{"compound": "Li6NBr3", "space_group": "Fm-3m", "system": "at 4 GPa", "method": "PBEsol", "cell parameter a [Å]": 8.555, "calculated density [g cm⁻³]": 3.134, "mean NN distance [Å]": 2.144, "distance from lithium to the closest atom in its first coordination shell [Å]": 1.848, "first-shell Li bond distance (max.) [Å]": 1.848, "(V − V0)/V0 [%]": -10.62, "experiment": "Li6NBr3 (Fm-3m) at ambient pressure: a = 8.895 Å (diffraction)"}
{"compound": "FeMnB2", "space_group": "P21/m", "system": "+1% biaxial strain in the (001) plane, other dimensions held", "method": "PBEsol", "D(E) averaged from about 0.2 eV below to about 0.2 eV above EF [states/eV per atom]": 0.516, "spin polarization near EF [%]": -55.93, "maximum local spin moment [μ_B]": 1.695, "strain energy per atom [meV/atom]": 3.481, "mean in-plane stress (negative in compression) [GPa]": 7.013}
{"compound": "ZnGeN2", "space_group": "R3m", "method": "LDA", "formation energy per atom [eV per atom]": -0.4}
{"compound": "W4S5Se3", "space_group": "Pm", "system": "Pm order with 25% unlike pairs", "method": "PBE+D3(BJ)", "formation energy per atom [eV per atom]": -0.8}
{"compound": "MoVO5", "space_group": "P4/n", "method": "LDA", "magnetic moment [μB per atom]": 0.0}
{"compound": "NiSc5N6", "space_group": "P-3m1", "method": "PBE", "volume per atom [Å3/atom]": 11}
{"compound": "Al3PAs2", "space_group": "P3m1", "method": "PBE", "c13 [GPa]": 36.13, "c33 [GPa]": 144.3, "c44 [GPa]": 37.01, "ν (Hill average)": 0.257, "empirical-model Hv [GPa]": 6.325, "longitudinal acoustic velocity (polycrystalline average) [km s⁻¹]": 6.327}
{"compound": "Ba2Mn2Sb3Bi", "space_group": "I4mm", "system": "+3% biaxial strain in the (001) plane, other dimensions held", "method": "PBE", "magnetic moment [μB per atom]": 0.0}
{"compound": "CuLaOS", "space_group": "P4/nmm", "system": "-3% uniaxial strain along [110]", "method": "PBEsol", "computed minimum direct energy gap [eV]": 1.581, "experiment": "unstrained CuLaOS (P4/nmm): optical gap 3.1 eV (reflectivity)"}
{"compound": "PbSiP2", "space_group": "R3m", "system": "at 2 GPa", "method": "rev-vdW-DF2", "volume per atom [Å3/atom]": 25}
{"compound": "FeCo", "space_group": "Pm-3m", "method": "WC", "formation energy per atom [eV per atom]": 0.0}
{"compound": "TiSiC2", "space_group": "P63mc", "system": "-4.5% uniaxial strain along [1-100], other dimensions held", "method": "PBE", "hole effective mass mh* harmonically averaged over directions [m_e]": 0.455, "strain energy per atom [meV/atom]": 26.33, "uniaxial stress σ (positive in tension) [GPa]": -16.13}
{"compound": "Cs2AgSbBr6 double perovskite", "space_group": "Fm-3m", "method": "SevenNet-l3i5 (machine-learned potential)", "formation energy per atom [eV per atom]": -1.2}
{"compound": "Pb3Ge2Te5", "space_group": "R-3m", "system": "+1% biaxial strain in the (10-10) plane", "method": "PBEsol", "cell parameter a [Å]": 4.367, "c-axis lattice parameter [Å]": 54.99, "calculated density [g cm⁻³]": 7.639, "mean NN distance [Å]": 3.076, "distance from lead to the closest atom in its first coordination shell [Å]": 3.203, "first-shell Pb bond distance (max.) [Å]": 3.226}
{"compound": "ZrSe2", "system": "two-dimensional structure, on the lattice of ZrS2", "method": "LDA", "D(E) averaged from about 0.2 eV below to about 0.2 eV above EF [states/eV per atom]": 0.163}
{"compound": "Hf2InCsO6", "space_group": "P4/mmm", "system": "at 9 GPa", "method": "r²SCAN", "computed band gap [eV]": 0.7}
{"compound": "Zn6STe5", "space_group": "Cm", "method": "Stillinger-Weber (force field)", "G_Hill [GPa]": 25.45, "polycrystalline Young's modulus (Hill) [GPa]": 67.77}
{"compound": "Cr2TbAs2", "space_group": "Pmmn", "method": "PBE", "formation energy per atom [eV per atom]": -0.3}
{"compound": "Fe3TeO6", "space_group": "R3", "method": "LDA", "remark": "doubtful: it includes the strain energy of another functional's geometry", "formation energy per atom [eV per atom]": -1.3}
{"compound": "Ti3ZrO8", "space_group": "Pmmm", "method": "PET-OMat-S+D3(BJ) (machine-learned potential)", "volume per atom [Å3/atom]": 11}
{"compound": "CoFeB2", "space_group": "P21/m", "system": "-3% biaxial strain in the (100) plane, other dimensions held", "method": "PET-OMat-S (machine-learned potential)", "strain energy per atom [meV/atom]": 31.61, "mean in-plane stress (negative in compression) [GPa]": -23.27}
{"compound": "IrPtGe2", "space_group": "Pmn21", "method": "TPSS", "D(E) averaged from about 0.2 eV below to about 0.2 eV above EF [states/eV per atom]": 0.147}
{"compound": "InGaPAs", "space_group": "R3m", "system": "+1.2% biaxial strain in the (0001) plane", "method": "PBEsol", "volume per atom [Å3/atom]": 24}
{"compound": "CaHI", "space_group": "P63/mmc", "method": "SCAN", "computed band gap [eV]": 3.2}